Calculated properties

crystal, symmetry, case, method, remark, result, expt.
PbSnGePAs, P1, -, PET-MAD-S 1.6 (machine-learned potential), -, lowest optical phonon at the zone centre (negative if imaginary) 47.62 cm⁻¹, -
Mg2Hf2SbAs, Cmcm, +0.5% biaxial strain in the (001) plane, PBEsol, -, volume 21 Å³/atom, -
CoI3, C2/m, -, LDA, -, bulk modulus 27 GPa, -
CSi4, Imm2, -, r2SCAN, -, density of states within about 0.2 eV of the Fermi level 0.040 states/eV per atom, -
RbBeP, P63/mmc, -, PET-OMAD-S (machine-learned potential), -, bulk modulus 42 GPa, -
Bi2Sb2Se3Te3, P2/m, -, HSE06+D3(BJ), -, calculated band gap 0.3 eV, -
La2Zn2SiGe, P-6m2, -, PET-OMat-S (machine-learned potential), -, shear modulus (Hill average) 52.48 GPa; Young's modulus (Hill average) 126.8 GPa; elastic constant C11 154.3 GPa; elastic constant C12 41.10 GPa; elastic constant C13 42.78 GPa; elastic constant C33 102.1 GPa, -
In4GaAs4Sb, R3m, -, PET-OMAD-S (machine-learned potential), -, elastic constant C44 22.48 GPa; Poisson's ratio (Hill average) 0.287; Vickers hardness (empirical estimate) 3.936 GPa; longitudinal speed of sound in a polycrystal 3.958 km/s; transverse speed of sound in a polycrystal 2.162 km/s; elastic Debye temperature 235.6 K, -
tetragonal YC2, I4/mmm, -, TM, -, density of states within about 0.2 eV of the Fermi level 0.258 states/eV per atom; mean Fermi velocity 9.242 10⁵ m/s, -
C6H4F4Br2N2, P-1, -, LDA, doubtful, hole mass (harmonic mean over directions) 2.076 m_e, -
PdCu4, Immm, -, EAM (force field), -, shear modulus (Hill average) 31.79 GPa; Young's modulus (Hill average) 88.08 GPa; Poisson's ratio (Hill average) 0.385; longitudinal speed of sound in a polycrystal 4.223 km/s; transverse speed of sound in a polycrystal 1.825 km/s; elastic Debye temperature 264.2 K, -
Ba2LaSbO6, R-3, -1.5% biaxial strain in the (0001) plane, HSE06@PBE, -, calculated smallest direct gap 6.083 eV, -
Sr2GaP2O8F2, P21/c, "+1.5% biaxial strain in the (001) plane, other dimensions held", PET-OMAD-S+D3(BJ) (machine-learned potential), -, lowest optical phonon at the zone centre (negative if imaginary) 61.79 cm⁻¹, -
Cu2PbS2Te, Imm2, -, PBEsol, -, volume 23 Å³/atom, -
TlInAl2Po4, P4/nbm, -, HSE06, -, density 7.535 g/cm³; mean distance to the nearest neighbour 2.922 Å; lattice constant a 8.758 Å; lattice constant c 6.948 Å, -
Mg2LaAs2, P-3m1, +1.5% biaxial strain in the (0001) plane, LDA (VWN), -, density of states within about 0.2 eV of the Fermi level 0.426 states/eV per atom, -
Ga2AlAs3, I-4m2, -1.2% biaxial strain in the (001) plane, PBEsol, -, lowest optical phonon at the zone centre (negative if imaginary) 69.22 cm⁻¹, -
MgZnSiAl2, I4mm, "+3% uniaxial strain along [110], other dimensions held", PBEsol, -, reflectance at 589 nm 69.70 %; refractive index at 589 nm 5.043; extinction coefficient at 589 nm 5.483; extinction coefficient at 193 nm 2.093, -
FeCo2InN, P4/mmm, -, PET-OMat-S (machine-learned potential), -, volume 11 Å³/atom, -
LiIrSn2O6, R3, -, r2SCAN, -, bulk modulus 150 GPa, -
Bi6S2Te7, C2/m, -1.5% biaxial strain in the (100) plane, r²SCAN+D3(BJ), -, volume 33 Å³/atom, -
CoPt, Amm2, -, r2SCAN, -, net moment 1.2 μB/atom, "CoPt (CuAu type, P4/mmm): saturation moment per atom 1 μB (0 K, ordered state)"
NiBiNO, P4/nmm, at 6 GPa, r2SCAN, -, calculated band gap 0.0 eV, -
Sc2CoAl4Ge2, I4/mmm, "-3.6% biaxial strain in the (100) plane, other dimensions held", r²SCAN+SOC, -, density of states within about 0.2 eV of the Fermi level 0.239 states/eV per atom, -
SbGaCl6, C2, -, evGW@r²SCAN, -, onset of strong absorption (10 per μm) 5.666 eV; reflectance at 589 nm 10.02 %; refractive index at 589 nm 1.926; extinction coefficient at 589 nm 0.000; refractive index at 193 nm 2.913; extinction coefficient at 193 nm 0.327, -
In2S3, R-3c, +0.75% uniaxial strain along [0001], PET-OMat-S (machine-learned potential), -, volume 23 Å³/atom, unstrained In2S3 (R-3c): volume 21.83 Å³/atom (diffraction)
ZrMo2Se8, P-3m1, -, rVV10, doubtful: the gap is so narrow that the bands may be inverted, mean electron mass 0.62 m_e, -
CrTaF6, P4/mmm, P4/mmm order with 67% unlike pairs, SevenNet-l3i5 (machine-learned potential), -, volume 19 Å³/atom, -
Al2SbBi, R-3m, -, r2SCAN, -, density of states within about 0.2 eV of the Fermi level 0.475 states/eV per atom; mean Fermi velocity 8.564 10⁵ m/s, -
VCu3, P4/mmm, -, rev-vdW-DF2, doubtful: it includes the strain energy of another functional's geometry, energy of formation 0.1 eV/atom, -
RaPtCl6, R-3m, +1.5% biaxial strain in the (0001) plane, PBEsol, -, calculated smallest direct gap 1.566 eV, -
C5H8Cl8Ta2O5, P21/c, -, HSE06+D3(BJ), -, calculated smallest direct gap 4.082 eV, -